Calculated properties

When Ca2CoAg (space group P4/mmm) (ε_biax = -1% in the (001) plane) is calculated with revPBE, the cell volume per atom is 23.3 Å3/atom.
We ran DFT (PBE) on SiGe3 (space group P3m1) and found that its cell volume per atom is 22.9 Å3/atom.
We ran DFT (PBEsol) on Hg2PCl (space group R3m) and found that its cell volume per atom is 27.8 Å3/atom.
We ran PET-OMat-S (machine-learned potential) on ordered Zr0.5Ti0.5GeSi (space group C2) (ε_biax = +2% in the (001) plane) and found that its cell volume per atom is 17.0 Å3/atom.
We ran MACE-MPA-0 (machine-learned potential) on CuAu-ordered Ga0.5In0.5Sb and found that its cell volume per atom is 32.9 Å3/atom.
We ran PBE+D3(BJ) on Hf3Ta2S2Se8 (space group Cm) and found that its cell volume per atom is 22.3 Å3/atom.
When HfZr2N3 (space group P-3m1) is calculated with DFT (PBEsol), the cell volume per atom is 11.6 Å3/atom.
When YNbCoAu (space group Amm2) (-0.75% uniaxial strain parallel to [001]) is calculated with DFT (PBEsol), the cell volume per atom is 18.1 Å3/atom.
When ThCu4Al8 (space group I4/mmm) is calculated with DFT (r2SCAN), the cell volume per atom is 15.4 Å3/atom.
We ran DFT (PBE) on molybdenum (space group Im-3m) and found that its cell volume per atom is 15.9 Å3/atom. When it is measured, the volume is 15.59 Å³/atom (diffraction).
When fluorite titanium(IV) oxide (space group Fm-3m) is calculated with GFN1-xTB (tight binding), the cell volume per atom is 9.0 Å3/atom. When TiO2 (P42/mnm) is measured, the volume is 10.39 Å³/atom (diffraction).
When PbZn2Se3 (space group Immm) is calculated with MACE-MPA-0 (machine-learned potential), the cell volume per atom is 22.9 Å3/atom.